Simulation summary

Crystal  Space group  System  experiment  Method  Remark  Result
ordered ZrS1.25Se0.75  -  free-standing 2D crystal  -  LDA  -  electron affinity 5.5 eV
cubic Rb2SnI6  -  -2.4% biaxial strain parallel to (001)  unstrained Rb2SnI6 (Fm-3m): volume = 43.36 Å³/atom (diffraction)  PBE  -  volume 46 Å³/atom
BiRuO3  #161  (0001) plane strained biaxially by +1.6%, remaining dimensions unchanged  -  PBE  -  density of states within about 0.2 eV of the Fermi level 0.744 states/eV per atom; energy relative to the unstrained cell 7.989 meV/atom; mean in-plane stress, positive in tension 6.612 GPa
NbAg  Pmma  -  -  PET-OMAD-S (machine-learned potential)  -  energy of formation 0.3 eV/atom
Cr2HfCN2  I4/mmm  +4.5% shear strain between [110] and [001]  -  PBE  not the ground state  mean distance to the nearest neighbour 2.054 Å; shortest distance from N to its first shell of neighbours 1.994 Å; longest distance from N to its first shell of neighbours 2.301 Å
ordered Ga0.125Al0.875N  #65  -  -  PBEsol  -  mean electron mass 0.38 m_e
Sr2NiMoO6  I4/m  +3% uniaxial strain along [100], other dimensions held  -  r2SCAN+rVV10  -  net moment 0.2 μB/atom
Sn3S4Se2  #156  (0001) plane strained biaxially by +3.6%, remaining dimensions unchanged  -  HSE06@PBE  -  calculated smallest direct gap 1.431 eV
ScInO3  #161  -  -  HSE06  -  calculated band gap 4.4 eV
TiSi2NbC4  #156  -1.6% biaxial strain parallel to (0001)  -  RPBE  -  density of states within about 0.2 eV of the Fermi level 0.321 states/eV per atom
CuO  F-43m  -  -  LDA  -  bulk modulus 178 GPa
Ca3GeS  #74  uniaxially strained by -4.5% along [010]  -  PBEsol  -  energy relative to the unstrained cell 9.829 meV/atom; uniaxial stress, positive in tension -2.671 GPa
NiLiSe2S2  P2/m  -  -  PBEsol  -  density 4.604 g/cm³; mean distance to the nearest neighbour 2.276 Å; lattice constant a 4.969 Å; lattice constant b 3.614 Å; lattice constant c 5.779 Å; β of the conventional cell 90.99 °
cubic PbTiO3  #221  optimized from Pm-3m input geometry  PbTiO3 (P4mm): volume = 12.68 Å³/atom (298 K, diffraction)  LDA  -  volume 12 Å³/atom
TiNiGe  #62  +2.4% biaxial strain parallel to (010)  -  PBEsol  -  energy relative to the unstrained cell 10.87 meV/atom; mean in-plane stress, positive in tension 5.604 GPa
TlCu2Br3  #63  -  -  PBEsol  -  hole mass (harmonic mean over directions) 0.960 m_e
t-HfO2  -  -  HfO2 (phase not stated): static permittivity = 25 (gate dielectric)  PBE+D3(BJ)  -  static permittivity 119
InAlPAs  #156  uniaxially strained by +1.5% along [11-20]  -  rSCAN  -  calculated band gap 1.0 eV
inverse Heusler Mn2CoAl  #216  +2.4% biaxial strain parallel to (001)  -  r²SCAN  -  calculated band gap 0.0 eV
Tl3AsS3  #160  under an applied pressure of 1.5 GPa  Tl3AsS3 (ellisite, R3m) at ambient pressure: a = 9.571, c = 6.989 Å (hexagonal axes, X-ray diffraction), density = 7.04 g/cm³ (X-ray density, X-ray diffraction)  PBEsol  -  lattice constant a 9.291 Å; lattice constant c 6.846 Å; density 7.633 g/cm³; mean distance to the nearest neighbour 2.575 Å; shortest distance from Tl to its first shell of neighbours 2.988 Å; longest distance from Tl to its first shell of neighbours 2.990 Å
Ba2TiSnO6  #123  +0.5% biaxial strain parallel to (001)  -  PBE  -  calculated band gap 1.6 eV
Tl2HCl  #127  -  -  HSE06@PBE  -  calculated band gap 1.4 eV
delta′-NbN  #194  uniaxially strained by +1.6% along [0001]  -  PET-MAD-S 1.6 (machine-learned potential)  without LO-TO splitting  top optical phonon 625 cm-1
CaFCl  P4/nmm  -1.5% biaxial strain in the (001) plane  -  r2SCAN+D3(BJ)  -  energy relative to the unstrained cell 2.283 meV/atom; mean in-plane stress, positive in tension -1.316 GPa
Li2CaI4  #111  -  -  PBEsol  -  calculated smallest direct gap 4.073 eV
ordered Si0.5Ge2.5P4  #6  -  -  PBE  -  volume 23 Å³/atom
VSeTe  -  free-standing 2D crystal, uniaxial strain of +3% in the sheet plane, transverse to the shortest primitive vector  -  PBEsol  doubtful  work function 5.3 eV
ordered TiS1.25Se0.75  #156  -  -  PBE+D3(BJ)  -  volume 19 Å³/atom
Y2MnCoPb2  #115  -  -  PET-OMat-S (machine-learned potential)  -  volume 23 Å³/atom
Li2BiAsF12  #2  (001) plane strained biaxially by +1.6%, remaining dimensions unchanged  -  B3LYP  -  calculated band gap 5.0 eV
rock-salt LaP  -  +1.5% biaxial strain parallel to (001)  -  r²SCAN  doubtful  density of states within about 0.2 eV of the Fermi level 0.057 states/eV per atom
CdSrNF  #160  -  -  SevenNet-0 (machine-learned potential)  doubtful: it relaxed to a cell whose proportions differ from the given one's by over 8%  lowest optical phonon at the zone centre (negative if imaginary) 81.06 cm⁻¹